Task: estimate the PBEsol result for 6H-zinc selenide (+1.5% uniaxial strain along [1-100]).
Answer: average lateral strain -0.443 %

As measured, unstrained AgCl (Fm-3m) has a smallest direct gap of 5.15 eV (single crystal, direct transition at zone centre).
Q: What does GW (G₀W₀@PBE) give for B1 silver chloride (-3% biaxial strain in the (110) plane)?
A: The calculated lowest direct bandgap is 4.387 eV.

Q: What does PBEsol give for ordered GeS0.25Se0.25Te0.5 (Pmm2, no. 25) (remark: doubtful: the gap is so narrow that the bands may be crossed or inverted)?
A: The calculated VBM–CBM gap is 0.13 eV.

Q: What does SevenNet-l3i5 (machine-learned potential) give for Ir4SiGe3 (R3)?
A: The elastic constant C11 is 174.2 GPa, the elastic constant C12 is 110.8 GPa, the elastic constant C13 is 40.71 GPa, the elastic constant C33 is 107.6 GPa and the elastic constant C44 is 7.72 GPa.

As measured, Pd (Fm-3m) has a volume of 14.75 Å³/atom (diffraction).
Q: What does GFN1-xTB (tight binding) give for dhcp Pd (P63/mmc)?
A: The atomic volume is 15.9 Å^3/atom.

Q: What does MACE-MPA-0+D3(BJ) (machine-learned potential) give for SnTiS3Se (P3m1, no. 156) (+1.6% biaxial strain in the (0001) plane)?
A: The wavenumber of the lowest-lying optical phonon at the Brillouin zone centre (negative if imaginary) is 28.53 cm⁻¹.

Q: What does vdW-DF-C09 give for Pb2ZrTiO6 (Amm2) (+1% uniaxial strain along [100])?
A: The calculated VBM–CBM gap is 2.19 eV.

Task: estimate the r2SCAN result for ZrNi6Si6 (P6/mmm).
Answer: atomic volume 12.1 Å^3/atom

Q: What does SCAN give for the hafnium zirconium niobium oxide HfZr2NbO8 (Pmm2, no. 25)?
A: The calculated VBM–CBM gap is 0.00 eV.

Q: What does PBEsol give for Li8ZrO6 (R-3)?
A: The atomic volume is 8.8 Å^3/atom.

Q: What does PW91 give for TaNbN2 (P-6) (remark: doubtful)?
A: The D(E) averaged from about 0.4 eV below to about 0.4 eV above EF is 0.140 states/eV per atom.

Q: What does GLLB-SC give for ordered AlP0.25Sb0.25As0.5 (I-4, no. 82) (+2.4% biaxial strain in the (001) plane, other dimensions held)?
A: The calculated lowest direct bandgap is 2.004 eV.

Task: estimate the PBEsol result for the magnesium zinc oxide Mg2ZnO3 (P-3m1, no. 164) (+2% biaxial strain in the (0001) plane).
Answer: strain-induced change in total energy 5.959 meV atom⁻¹ and average in-plane stress (σxx + σyy)/2 (tensile > 0) 4.271 GPa

Q: What does PBEsol give for Sr2GeTe3 (P-3m1)?
A: The atomic volume is 32.6 Å^3/atom.

Task: estimate the PBEsol result for TaVO5 (I4mm) (on the lattice of TaNbO5) (remark: doubtful: the gap is so narrow that the bands may be crossed or inverted).
Answer: calculated VBM–CBM gap 0.03 eV

Task: estimate the PBE result for the calcium nickel germanide CaNi2Ge2 (I4/mmm, no. 139).
Answer: heat of formation -0.54 eV/atom